Calculated properties

1. LuZrCu2Ga2 (P-6m2, hexagonal): HSE06 electronic density of states near the Fermi level (within about 0.2 eV) 0.579 states/eV per atom
2. SrClBr (R-3m, rhombohedral), under biaxial strain of +0.5% in the (11-20) plane: r²SCAN cell length c 25.43 angstrom, D_calc 3.578 g/cm³, nearest-neighbor distance averaged over all atoms 3.032 angstrom, minimum first-shell coordination distance d_min of Cl 2.977 angstrom, distance from Cl to its farthest first-shell neighbor 3.100 angstrom, strain perpendicular to the (11-20) plane -0.531 %
3. rhombohedral BN: rev-vdW-DF2 lowest zone-centre optic mode frequency (negative when imaginary) 741.3 cm-1
4. Pt3Pd3Ge2Si (P-6, hexagonal): GGA-PBEsol electrical resistivity at 300 K 21.5 micro-ohm cm
5. W2Cu (Fmmm, orthorhombic), constrained to the W2Ag lattice: LDA electronic density of states near the Fermi level (within about 0.2 eV) 0.678 states/eV per atom, mean Fermi speed 4.978 10⁵ m/s
6. Ti2PtPdGa2 (P-6m2, hexagonal), under 12 GPa: GGA-PBEsol (remark: without LO-TO splitting) highest optical phonon frequency at Γ 326 cm-1
7. TiW6 (R-3m, rhombohedral): r2SCAN+D3(BJ)-ATM atomic volume 15.7 Å3/atom
8. TiSn2O6 (P-31m, trigonal): r²SCAN lowest zone-centre optic mode frequency (negative when imaginary) 83.89 cm-1, mean electronic dielectric constant ε∞ 5.305, mean long-wavelength refractive index 2.303, Δn (ne − no) -0.016
9. CsTaOBrF3 (P1, triclinic): r2SCAN+D3(BJ) G_Hill 6.76 GPa, VRH Young's modulus 17.52 GPa, Poisson's ratio νH in the Hill approximation 0.295, speed of sound (longitudinal, polycrystalline) 2.189 km/s, shear sound speed (polycrystalline) 1.180 km/s
10. La3FeSb (P4mm, tetragonal): OFR2 atomic volume 27.7 Å3/atom
11. Ba2Ca2O2SeTe (P3m1, trigonal): GGA-PBEsol calculated Eg (direct) 2.043 eV
12. Ti3InN (Pmmm, orthorhombic): mBEEF formation enthalpy -0.94 eV per atom
13. ZrRu2Sn (Fm-3m, cubic), under biaxial strain of -0.5% in the (001) plane: HISS (remark: doubtful) calculated Eg (direct) 0.867 eV
14. chalcopyrite MgSiAs2, under biaxial strain of +1.5% in the (001) plane: HSE06 (remark: without LO-TO splitting) highest optical phonon frequency at Γ 401 cm-1
15. Y2NiMg (P4/mmm, tetragonal), constrained to the Y2NiZn lattice: HISS calculated bandgap 0.00 eV
16. HfRh2Zn (Pmmm, orthorhombic): r2SCAN+SOC formation enthalpy -0.85 eV per atom
17. SnCu (Cmcm): PET-OMat-S (machine-learned potential) atomic volume 18.9 Å3/atom [experimental value: SnCu (P63/mmc): volume 19.33 Å³/atom (diffraction)]
18. MgAgAs-type TiPtGe, +1.5% strain along the [110] axis, no transverse cell relaxation: r²SCAN lowest zone-centre optic mode frequency (negative when imaginary) 188.2 cm-1, mean electronic dielectric constant ε∞ 17.71, mean long-wavelength refractive index 4.209
19. In3GaAsP3 (Pm, monoclinic): r²SCAN highest zone-center phonon frequency of the computed cell 347.2 cm-1, excess enthalpy over a mechanical mixture of Pmm2 In3GaP4 and Pmm2 In3GaAs4 4.048 meV per atom
20. PS (C2/c, monoclinic), under 4 GPa: PET-MAD-S 1.6+D3(BJ) (machine-learned potential) (remark: without LO-TO splitting) highest optical phonon frequency at Γ 469 cm-1
21. Rb2TaCl3F (Immm, orthorhombic): GGA-PBEsol (remark: without LO-TO splitting) highest optical phonon frequency at Γ 391 cm-1
22. Pd4Au (Immm, orthorhombic), under biaxial strain of +0.5% in the (010) plane: EAM (force field) E_strained − E_unstrained 0.274 meV per atom, mean biaxial stress (tension positive) 0.568 GPa
23. BaNiO3 (P6_3mc, hexagonal), +3% strain along the [11-20] axis, no transverse cell relaxation: mBEEF calculated Eg (direct) 1.956 eV
24. AuCuF6 (R-3, rhombohedral), under +4.5% shear between [0001] and [11-20]: GGA-PBEsol (remark: doubtful: the gap is so narrow that the bands may be crossed or inverted) calculated Eg (direct) 0.320 eV
25. NbBSe (R-3m, rhombohedral), uniaxially strained by +0.75% along [1-100]: optB88-vdW electronic density of states near the Fermi level (within about 0.2 eV) 0.231 states/eV per atom
26. LiI (P-3m1), +1% uniaxial strain along [1-100]: DD-r2SCANH calculated Eg (direct) 6.675 eV [experimental value: unstrained LiI (NaCl structure, Fm-3m): band gap 6.1 eV]
27. 2H-Au, initial structure: hcp: GGA-PBEsol bulk resistivity × MFP, basal plane 8.148 10⁻¹⁶ Ω m², out-of-plane (c-axis) ρλ product 8.613 10⁻¹⁶ Ω m²
28. GaSb (Pa-3, cubic): GGA-PBEsol atomic volume 26.0 Å3/atom
29. AuC4N3 (Ima2, orthorhombic): mBEEF calculated bandgap 3.21 eV
30. Ti4MoWAl6 (C2/m, monoclinic): WC electronic density of states near the Fermi level (within about 0.4 eV) 0.625 states/eV per atom
31. Ge4SnSi2C (Pm, monoclinic): GGA-PBEsol calculated bandgap 0.00 eV
32. MgYNi2P2 (P-3m1, trigonal): GGA-PBEsol elastic stiffness constant C33 91.43 GPa, elastic stiffness constant C44 46.64 GPa, Drude ħω_p (rms average over x, y and z) 4.079 eV, basal-plane Drude plasma energy ħω_p 4.769 eV, mean ρ0 × λ over crystal directions 16.70 10⁻¹⁶ Ω m², bulk resistivity × MFP, basal plane 12.78 10⁻¹⁶ Ω m²